* Cs₂PdBiSb in Amm2, m/n superlattice, m = 1, n = 1: HSE06 atomic volume 41.3 Å^3/atom
* La₂CuAuIn₂Ga₄ in Pmm2, m/n superlattice, m = 1, n = 1: PBEsol atomic volume 20.9 Å^3/atom
* TiGeO₄ in P2₁, m/n superlattice, m = 4, n = 4: MACE-MPA-0 (machine-learned potential) atomic volume 18.8 Å^3/atom
* PdB in Pnma: PET-OMat-S (machine-learned potential) (remark: doubtful: it relaxed to a cell whose proportions differ from the given one's by over 8%) atomic volume 10.8 Å^3/atom
* ScGaInAlN4 in Pm, 1 + 1 superlattice: LAK atomic volume 13.2 Å^3/atom
* tantalum (Ta) in Im-3m: MS-B86bl atomic volume 17.7 Å^3/atom; vs expt.: volume 18.01 Å³/atom (diffraction)
* Au8CuAgIn2 in Pmmm, 1 + 1 superlattice: r²SCAN atomic volume 17.7 Å^3/atom
* MnPd₂Si in Cmcm: PBEsol atomic volume 14.1 Å^3/atom
* AgAuIn₂ in P2₁/c, m/n superlattice, m = 2, n = 2: PBEsol atomic volume 20.5 Å^3/atom
* BaCrNiAs₂ in I-4m2: SevenNet-0 (machine-learned potential) (remark: doubtful: it relaxed to a cell whose proportions differ from the given one's by over 8%) atomic volume 21.1 Å^3/atom
* Ca₂MoSeO₈ in I-4, m/n superlattice, m = 1, n = 1: HSE06 atomic volume 12.8 Å^3/atom
* BaLu₂O₂ in I4/mmm: SOGGA atomic volume 26.1 Å^3/atom
* ZrTaSiGe₃ in Pmm2, m/n superlattice, m = 2, n = 2: HSE06 atomic volume 16.6 Å^3/atom
* CuAgIn₂Te₄ in Pm, m/n superlattice, m = 1, n = 1: r²SCAN+rVV10 atomic volume 31.8 Å^3/atom
* Hf₂Ni₃CuGa₂ in P3m1: PET-OMat-S (machine-learned potential) atomic volume 14.6 Å^3/atom
* Ti₄NiPt in P4/nmm, m/n superlattice, m = 2, n = 2: HSE06 atomic volume 15.1 Å^3/atom
* YPdAsP in P4/nmm: r²SCAN atomic volume 18.8 Å^3/atom
* BaSrNi₂S₆ in P-6m2, m/n superlattice, m = 1, n = 1: HSE06 atomic volume 21.0 Å^3/atom
* YPt₂Ga₂ in P4/nmm: SevenNet-0 (machine-learned potential) atomic volume 18.7 Å^3/atom
* Ba8PbGeP2 in P4/mmm, 2 + 2 superlattice: HSE06 atomic volume 42.0 Å^3/atom
* AlGa in C2/m, 2 + 2 superlattice: PET-MAD-S 1.6 (machine-learned potential) (remark: doubtful: it relaxed to a cell whose proportions differ from the given one's by over 8%) atomic volume 17.4 Å^3/atom
* YScAu₂Cd₂ in P4mm, m/n superlattice, m = 4, n = 4: PBEsol atomic volume 20.3 Å^3/atom
* PtTe in P6₃/mmc: SevenNet-l3i5 (machine-learned potential) atomic volume 22.3 Å^3/atom; vs expt.: volume 19.93 Å³/atom (diffraction)
* TiNbC in P-3m1, 4 + 4 superlattice: PBEsol+D3(BJ)-ATM atomic volume 13.0 Å^3/atom
* hexagonal close-packed palladium: optB88-vdW atomic volume 15.3 Å^3/atom; vs expt.: Pd (Fm-3m): volume 14.71 Å³/atom (diffraction)
* Cs₂MoI₆ in P-3m1: r²SCAN atomic volume 43.3 Å^3/atom
* Sc3GeS2 in Immm: HSE12+SOC atomic volume 18.7 Å^3/atom
* MoBO₄ in I-4: SevenNet-l3i5 (machine-learned potential) (remark: doubtful: it relaxed to a cell whose proportions differ from the given one's by over 8%) atomic volume 15.9 Å^3/atom
* V₂SnSb in Pmmm, m/n superlattice, m = 1, n = 1: r²SCAN atomic volume 19.5 Å^3/atom
* MnMoIr₆ in P-6m2, m/n superlattice, m = 1, n = 1: r²SCAN atomic volume 14.3 Å^3/atom
* TaAu₄Ag in P4/mmm: PBEsol atomic volume 16.9 Å^3/atom
* K₄ZnCdPbSn in Cm: PET-MAD-S 1.6 (machine-learned potential) atomic volume 37.5 Å^3/atom